Simulation summary

HSE gives Cu3NbS4 (copper niobium sulfide) in Fmm2 a calculated minimum vertical gap between the valence and conduction bands of 2.69 eV.

GGA-PBEsol predicts that NaHoO2 in R-3m (remark: 4f moments left out) has a net spin moment of 0.0 Bohr magnetons per atom.

r²SCAN predicts that BaSe2 (barium diselenide) in C2/c has a mean atomic volume of 34 A^3/atom. When it is measured, the volume is 33.10 Å³/atom (diffraction).

GGA-PBE predicts that CuCaF4 in I4/mcm has a mass per unit volume of 3.79 g/cm3, an energy above the convex hull of competing phases of -10 meV atom⁻¹ and an atomization energy per atom of 4.41 eV per atom.

r²SCAN predicts that Gd4Mg2Ni2Ag in Cmmm has a mean atomic volume of 24 A^3/atom.

r2SCAN+rVV10 gives Ge5As2Te8 in P-3m1 an E_f of 0.0 eV per atom.

r2SCAN+rVV10 gives CrNaF3 perovskite an E_f of -2.8 eV per atom.

r²SCAN predicts that Mn3YO6 in C2/m has a net spin moment of 0.0 Bohr magnetons per atom.

r²SCAN predicts that Fe3Ni6Ge3O16 in C2 has a mass per unit volume of 5.85 g/cm3, an energy above the convex hull of competing phases of 15 meV atom⁻¹ and an atomization energy per atom of 5.06 eV per atom.

r²SCAN predicts that KAlTiO4 in P31c has a mass per unit volume of 2.58 g/cm3, an energy above the convex hull of competing phases of 15 meV atom⁻¹ and an atomization energy per atom of 5.97 eV per atom.

r²SCAN predicts that Mo2NH in Imma has a net spin moment of 0.0 Bohr magnetons per atom.

r²SCAN gives SnNiLi in F-43m an E_f of -0.1 eV per atom.

r²SCAN predicts that TiZr5O2 in P2_1 has a calculated energy band gap of 0.0 eV.

GGA-PBEsol gives AlLa3O in Pm-3m a mean atomic volume of 25 A^3/atom.

r²SCAN gives ThAl2 in I41/amd a net spin moment of 0.0 Bohr magnetons per atom.

r²SCAN predicts that PdNiCo2 in P4/nmm has a mass per unit volume of 9.85 g/cm3, an energy above the convex hull of competing phases of 67 meV atom⁻¹, an atomization energy per atom of 4.51 eV per atom and a DOS at EF of 0.80 per eV per atom.

GGA-PBEsol gives In3Ho5 in I4/mcm a mean atomic volume of 27 A^3/atom.

G0W0 from r2SCAN, before the exciton gives BeLi3RbO3 in Cmcm a calculated G0W0 band gap without excitonic effects of 7.28 eV.

r²SCAN predicts that Cs2SiF6 (cesium fluorosilicate) in P-3m1 has an E_f of -3.4 eV per atom. Experiment gives Cs2SiF6 (Fm-3m) a formation enthalpy of -2801 kJ/mol (298 K).

r²SCAN predicts that LiCoC2N4 in P-3m1 (spin polarisation off) has a mass per unit volume of 3.23 g/cm3 and an atomization energy per atom of 5.25 eV per atom.

GGA-PBE predicts that DyNiGa in Pnma (remark: 4f levels left out) has a calculated energy band gap of 0.0 eV.

r2SCAN+U gives Cr2MnLi2F10 in P4_2nm a max. atomic moment of 4.21 Bohr magnetons, a μ_0M_s of 0.00 T and an energy by which FM order is favored over the best competing order of -1 meV per magnetic atom.

LAK gives β-Zn2BaP2 a mean atomic volume of 22 A^3/atom. In experiments on it, the volume is 21.37 Å³/atom (diffraction).

r2SCAN+U predicts that Mo11K5O31 in Pm (remark: the magnetic order is undecided) has a max. atomic moment of 0.86 Bohr magnetons, a μ_0M_s of 0.11 T and an absolute DOS spin polarization at EF of 26 %.